When the (010) surface of ordered In0.5Al0.5P0.5As0.5 (Cm, no. 8) (t_film = 10.2 Å) is calculated with TM, the ionization energy is 5.3 eV. We ran vdW-DF-C09 on BaYAs (I4/mmm, no. 139) and found that its density of states within about 0.4 eV of the Fermi level is 1.046 states/eV per atom. We ran r2SCAN on TiRuO3 (P21/m, no. 11) (remark: doubtful) and found that its hole mass (harmonic mean over directions) is 3.594 m_e. When a neutral lithium interstitial defect in Ga5BAs6 (Cm, no. 8) (supercell of 72 atoms) is calculated with HSE06, the computed widest gap near the Fermi level is 0.986 eV and the computed gap between filled and empty levels is 0.000 eV. When an indium-on-tin substitution in SrSnTeO6 (P312, no. 149) (1 out of 6) is calculated with PBEsol, the computed widest gap near the Fermi level is 2.602 eV and the computed gap between filled and empty levels is 0.000 eV. We ran mBEEF on BaAl2Se2Te2 (Cccm, no. 66) and found that its hole mass (harmonic mean over directions) is 0.740 m_e. We ran r2SCAN on an iron-on-cobalt substitution in CaCo2SiP (I4mm, no. 107) (1 out of 10) and found that its lattice constant a is 3.805 Å, its lattice constant c is 9.802 Å, its mean distance from the doped site to its 4 nearest neighbours is 2.215 Å and its change in volume per atom is 0.261 %. When Ge substituting for C in ZnCN2 (C2) (1 in 8) is calculated with HSE12s, the computed widest gap near the Fermi level is 3.902 eV and the computed gap between filled and empty levels is 3.902 eV. Experimentally, undoped ZnCN2 (I-42d) has a band gap of 4.32 eV (indirect gap). We ran r2SCAN on MnRhCoSi (F-43m, no. 216) and found that its lattice constant a is 5.796 Å. When Sc4Au3Ge (R-3m, no. 166) is calculated with LDA, the computed band gap is 0.0 eV. When the (001) surface of Au5Ag2 (C2/c) (7.5 Å film) is calculated with PBEsol, the surface energy is 1.2 J/m2. We ran BEEF-vdW on a neutral B interstitial in W3MoRu12 (Pmm2) (32-atom cell, from the pure elements) (remark: doubtful: it includes the strain energy of another functional's geometry) and found that its formation energy is 0.4 eV.